{"formula": "KAgCl₃", "sg": "R3̄c, rhombohedral", "case": "-1.6% biaxial strain in the (0001) plane", "xc": "DFT-r2SCAN", "unit-cell edge length a [Å]": 7.045, "c [Å]": 17.63, "ρ_calc [g cm⁻³]": 3.330, "mean nearest-neighbour (NN) spacing [Å]": 2.668, "shortest Ag nearest-neighbour distance [Å]": 2.525, "maximum distance from Ag to its first-shell neighbors [Å]": 2.525}
{"formula": "SO₂", "sg": "Aea2, orthorhombic", "xc": "HSE06+D3", "unit-cell edge length a [Å]": 6.099, "lattice parameter b [Å]": 5.955, "c [Å]": 6.275, "ρ_calc [g cm⁻³]": 1.867, "mean nearest-neighbour (NN) spacing [Å]": 1.423, "shortest S nearest-neighbour distance [Å]": 1.423, "experiment": "a = 6.07, b = 5.94, c = 6.14 Å (143 K, diffraction, on the paper's own axes); SO2 (phase not stated): density = 1.9 g/cm³"}